Calculated properties

crystal  symmetry  case  functional  remark  result  expt.
Ti₂Hf₃C₂N₃  Imm2  -  DFT-PBEsol  -  volume per atom 11 Å³/atom  -
BiBO3  P21/c  -  sX-LDA  -  calculated bandgap 4.1 eV  -
InGa4AlSb6  Cm  -  DFT-PBEsol  -  B_0 51 GPa  -
Ce₂S₃  Pnma  (001) surface plane, 7.6 Å thick layer  DFT-PBEsol  -  average nearest-neighbor distance 2.744 angstrom; vertical distance between the film's topmost and bottommost nuclei 7.011 angstrom; shortest interatomic distance d_min 2.714 angstrom  -
Y4Ga2O  I4/mmm  (100) surface, 4.5 Å film  r2SCAN+D3(BJ)  doubtful: the cells may differ in a second way, such as a distortion that only some of them made, so their differences needn't come from the stated change  surface formation energy 1.2 J m-2  -
Sr₅S₄Se  C2/m  (100) surface plane, 18.4 Å thick layer  hybrid DFT (HSE06)  -  E_vac − E_VBM 4.0 eV  -
HfSi2  P6222  -  PET-OMAD-S (machine-learned potential)  -  volume per atom 16 Å³/atom  HfSi2 (Cmcm): volume = 16.23 Å³/atom (diffraction)
Ca₃PBr₃  Pm3̄m  -  DFT (LDA)  -  v_L (polycrystal) 4.881 km/s; speed of sound (shear waves, polycrystal) 2.846 km/s; elastic-constant Debye temperature T_D 314.2 K  -